Simulation summary

VMoN2 [P-3m1] by GGA-PBE => mean atomic volume 9.4 A^3/atom
ordered Cd0.25Zn0.75O [P3m1, No. 156] by MACE-MPA-0 (machine-learned potential) => mean atomic volume 13.5 A^3/atom
SnGeSb2SeTe4 [Cm, No. 8] by PET-OMat-S (machine-learned potential) => mean atomic volume 32.8 A^3/atom
ordered Zr0.5Ti0.5O2 [P21, No. 4] by GGA-PBEsol => mean atomic volume 10.6 A^3/atom
InGa3Al2N6 [Cm, No. 8] by WC => mean atomic volume 11.9 A^3/atom
ZnSe by PET-OMat-S+D3(BJ) (machine-learned potential) => mean atomic volume 22.7 A^3/atom [experiment: volume 22.76 Å³/atom (diffraction)]
ordered PtGe0.125Si0.875 [Pm, No. 6] by r²SCAN => mean atomic volume 15.3 A^3/atom
In2Ga2AlP5 [R3m, No. 160] by r²SCAN => mean atomic volume 22.4 A^3/atom
Ti2Sn [P63/mmc, No. 194] by GGA-PBEsol => mean atomic volume 17.7 A^3/atom [experiment: volume 17.81 Å³/atom (diffraction)]
NaMoO2 [R-3m, No. 166] by PET-OMAD-S (machine-learned potential) => mean atomic volume 10.2 A^3/atom
Ti2N [R-3m, No. 166] by GGA-PBEsol => mean atomic volume 12.2 A^3/atom [experiment: Ti2N (I41/amd): volume 12.58 Å³/atom (diffraction)]
PbSiS3 [R3c] by GGA-PBEsol => mean atomic volume 26.7 A^3/atom